Formula  Space group  Theory  Volume per atom [Å^3/atom]  experimental value
orthorhombic Cd2SnO4  Pbam  BEEF-vdW  13.4  volume 12.51 Å³/atom (diffraction)
pyrochlore AgSbO3  -  vdW-DF-cx  13.7  volume 13.44 Å³/atom (298 K, diffraction)
monoclinic Li2CO3  -  rVV10  9.7  volume 9.88 Å³/atom (diffraction)
NaYTe4O10  P42/nbc  B3LYP  17.8  volume 16.82 Å³/atom (298 K, diffraction)